First-principles data

DFT (PBE) gives Cd7 S2 Se5 (R3m) a formation energy of -0.62 eV atom⁻¹.
DFT (PBE) predicts that a two-dimensional structure of ordered In₀.₇₅Ga₀.₂₅Se (+1.2% in-plane uniaxial strain perpendicular to the shortest lattice vector) has a CBM effective mass of 0.17 m₀.
DFT (PBEsol) predicts that L12 TaRh3 (Pm-3m) has a softest optical mode frequency at q = 0 (negative if unstable) of 130.7 cm-1.
DFT (PBE) predicts that L12 Pd3Fe (Pm-3m) (+2.4% biaxial strain in the (001) plane, other dimensions held) has a mean NN distance of 2.783 Å, a shortest Fe nearest-neighbour distance of 2.783 Å and a first-shell Fe bond distance (max.) of 2.815 Å.
BLYP predicts that merenskyite (PdTe₂) (remark: doubtful) has an average electron speed at the Fermi level of 5.349 10⁵ m/s.
HSE06@PBE gives ordered MoSe₁.₅Te₀.₅ (P3m1) (ε = +1.5% along [0001], all other strain components zero) a computed electronic band gap of 1.09 eV. Experiment gives MoSe1.5Te0.5 (alloy, P63/mmc) an optical gap of 1.42 eV (1 layer, photoluminescence peak).
DFT (PBEsol) gives O6 Pb2 Sn1 Ta1 (Fm3̄m) a computed electronic band gap of 0.00 eV.
rVV10 gives Ge2V2Te5 (P-3m1) (P-3m1 order with 0% unlike pairs) a crystallographic density D_x of 5.964 g/cm^3, a mean NN distance of 2.830 Å, a lattice parameter along the a axis of 4.071 Å and a c-axis lattice parameter of 34.34 Å.
DFT (PBE) gives a two-dimensional structure of ordered Hf₀.₆Zr₀.₄S₂ an ionization potential (IP) of 6.44 eV.
DFT (PBE) gives Co1 Rh1 (P6̄m2) a DOS within ~0.2 eV of E_F of 1.139 states/eV per atom, an average electron speed at the Fermi level of 3.523 10⁵ m/s, a degree of spin polarisation around E_F of -20.65 %, a highest spin magnetic moment among all atomic sites of 1.914 Bohr magnetons and a relative energy E_rel vs. the CuPt-type polymorph of -27.46 meV per atom.
PBE+D3(BJ) predicts that PtNiTe2 (R3m) (+0.75% biaxial strain in the (0001) plane) has a V/N of 20.7 Å³ per atom.
rVV10 predicts that Hg1 Pb1 Se2 (P4mm) (at p = 2 GPa) (remark: doubtful: the k-mesh, or the interpolation on it, may be too coarse) has a lattice parameter along the a axis of 5.428 Å, a c-axis lattice parameter of 3.704 Å and an average Hg-site bond length (4 nearest neighbors) of 2.714 Å.
DFT (PBEsol) gives Pd5 Pt3 (Cmm2) ((001) biaxial strain, ε = +2%) a lattice parameter along the a axis of 5.604 Å, a b of 7.926 Å, a c-axis lattice parameter of 5.396 Å, a crystallographic density D_x of 15.48 g/cm^3, a mean NN distance of 2.690 Å and a shortest Pd nearest-neighbour distance of 2.685 Å.
PBE+D3(BJ) gives alpha-Ge (at p = 8 GPa) a V/N of 21.1 Å³ per atom. Experimentally, Ge (Fd-3m) at ambient pressure has a volume of 22.64 Å³/atom (298 K, diffraction).
PET-OMAD-S (machine-learned potential) gives diamond cubic Si (Fd-3m) a V/N of 20.1 Å³ per atom. In experiments on it, the volume is 20.02 Å³/atom (diffraction).
DFT (LDA) predicts that Nb1 O8 Ti2 V1 (Pmmm) has a magnetization M of 0.13 μB per atom.